Calculated properties

Within PET-OMAD-S (machine-learned potential), stannite CdCu₂SiTe₄ (I4̄2m) (+1.5% equibiaxial strain in (001)) is found to have a lowest Γ-point phonon frequency excluding acoustic modes (imaginary reported as negative) of 41.87 cm-1.
Within WC, AgCuGa2 (Pmm2) is found to have a DOS near EF (about ±0.2 eV) of 0.270 states/eV per atom and an average band velocity magnitude at EF of 8.679 10⁵ m/s.
Within HSE06+BSE, tetragonal Zn₂SiO₄ (I4̄2d) (pressurized to 6 GPa) is found to have a n at 589 nm including e–h interaction of 1.832. Experiment gives Zn2SiO4 (willemite, R-3) at ambient pressure a refractive index of 1.691 (at 589 nm).
tetragonal Be₃Fe (P4/mmm) (+1.6% axial strain in the [110] direction) was studied in GGA-PBEsol (remark: not the ground state), where its V/N equals 8 Å3/atom.
orthorhombic Al₂In₂N₃P (Pmm2) was studied in r²SCAN+rVV10+SOC, where its heat of formation equals -0.6 eV/atom.
Within r²SCAN, tetragonal SiGe₇ (I4̄2m) is found to have a heat of formation of 0.0 eV/atom.
Within MS-PBEl, hexagonal SnPdZr (P6₃mc) is found to have a V/N of 20 Å3/atom. In the lab, SnPdZr (F-43m) shows a volume of 21.05 Å³/atom (diffraction).
Within GGA-PBEsol, rhombohedral WTeO₆ (R3̄) (remark: without LO-TO splitting) is found to have a highest-frequency Γ mode without LO–TO splitting of 944 cm-1.
trigonal Na₃HCl₂ (P3̄m1) was studied in LDA, where its relative permittivity εr (electronic contribution, averaged over directions) equals 2.805, its long-wavelength index of refraction (isotropic average) equals 1.675 and its birefringence (ne − no) equals -0.028.
Within r²SCAN, chalcostibite CuSbS₂ (pressurized to 2 GPa) is found to have a first-shell Cu bond distance (max.) of 2.292 angstrom and a (V − V0)/V0 of -3.619 %.
Within r²SCAN-L, Zr2Ge (P4/nmm) is found to have a calculated bandgap energy of 0.0 eV.
Within rVV10, Sc2SiGeS6 (R3) is found to have a lowest Γ-point phonon frequency excluding acoustic modes (imaginary reported as negative) of 98.97 cm-1.
Within GAM, monoclinic NbTaZn₄N₆ (Cm) is found to have an effective mass of electrons of 0.76 m_e.
monoclinic MnSbO₂I (P2₁/m) (lattice fixed to that of CdSbO₂I) was studied in r²SCAN, where its magnetic moment per atom equals 1.0 μ_B/atom.
Within PET-OMAD-S (machine-learned potential), orthorhombic CdAg₂SiS₂Se₂ (Fmm2) (remark: without LO-TO splitting) is found to have a highest-frequency Γ mode without LO–TO splitting of 460 cm-1.
Within HSE, GaAlN2 (I-42d) is found to have a calculated minimum direct energy gap of 4.278 eV.
Within vdW-DF3-opt1, monoclinic Cd₂ICl₃ (Cm) is found to have a V/N of 28 Å3/atom.
orthorhombic ZnBa₂AsP (Ima2) was studied in WC, where its mixing energy relative to Ba₂ZnAs₂ and Ba₂ZnP₂ in the Ibam structure equals 3.161 meV atom⁻¹.
tetragonal PtZrGe₂ (P4/nmm) was studied in GGA-PBEsol, where its heat of formation equals -0.7 eV/atom.
monoclinic Zn₃BeSe₂STe (Cm) was studied in HSE, where its V/N equals 22 Å3/atom.
orthorhombic In₄LaCa (Imm2) (-3% axial strain in the [100] direction) was studied in r²SCAN, where its cell length a equals 4.670 angstrom, its lattice constant b equals 7.701 angstrom, its lattice parameter c equals 9.228 angstrom, its crystal density equals 6.388 g/cc, its mean nearest-neighbour (NN) spacing equals 3.059 angstrom and its shortest Ca–neighbor distance in the first coordination shell equals 3.393 angstrom.
Within PET-OMat-S (machine-learned potential), NaLuTe2 (P-3m1) is found to have a G_VRH of 17.60 GPa, an isotropic Young's modulus in the Voigt–Reuss–Hill (VRH) scheme of 44.23 GPa, an elastic modulus C11 of 61.53 GPa, an elastic modulus C12 of 19.92 GPa, an elastic modulus C13 of 15.32 GPa and an elastic modulus C33 of 50.59 GPa.
Within r²SCAN, trigonal PbH₂CdO₂Cl₂ (P3m1) is found to have an effective mass of electrons of 0.35 m_e.
Within GGA-PBEsol, orthorhombic ZnRu₂La₂ (Immm) is found to have a DOS near EF (about ±0.2 eV) of 0.602 states/eV per atom, a polarization-averaged intraband plasma energy of 3.516 eV and a bulk resistivity × MFP, directional mean of 18.80 10⁻¹⁶ Ω m².
rhombohedral Zn₂Au₂Pd (R3̄m) (pressurized to 3 GPa) was studied in r²SCAN (remark: without LO-TO splitting), where its highest-frequency Γ mode without LO–TO splitting equals 187 cm-1.
rhombohedral In₃AlAs₃Bi (R3m) was studied in HISS, where its V/N equals 29 Å3/atom.
Within GGA-PBEsol, Y4GaN5 (Immm) is found to have a heat of formation of -1.4 eV/atom.
hexagonal FeInO₃ (pressurized to 3 GPa) was studied in HSE (remark: not the ground state), where its magnetic moment per atom equals 1.0 μ_B/atom.
tetragonal NiBaPF (P4/nmm) (+0.8% equibiaxial strain in (001)) was studied in r²SCAN+SOC, where its DOS near EF (about ±0.2 eV) equals 0.372 states/eV per atom, its ΔE vs. the undeformed cell equals 0.660 meV atom⁻¹ and its average in-plane stress (tensile positive) equals 0.762 GPa.
Rb4AuCl3 (Pm-3m) was studied in EV93, where its effective mass of electrons equals 0.71 m_e.
rhombohedral ScBiSbInO₆ (R3) (pressurized to 4 GPa) was studied in GGA-PBEsol (remark: without LO-TO splitting), where its highest-frequency Γ mode without LO–TO splitting equals 658 cm-1.
Within GGA-PBEsol, cubic SnHf₃O₈ (P4̄3m) is found to have a heat of formation of -3.1 eV/atom.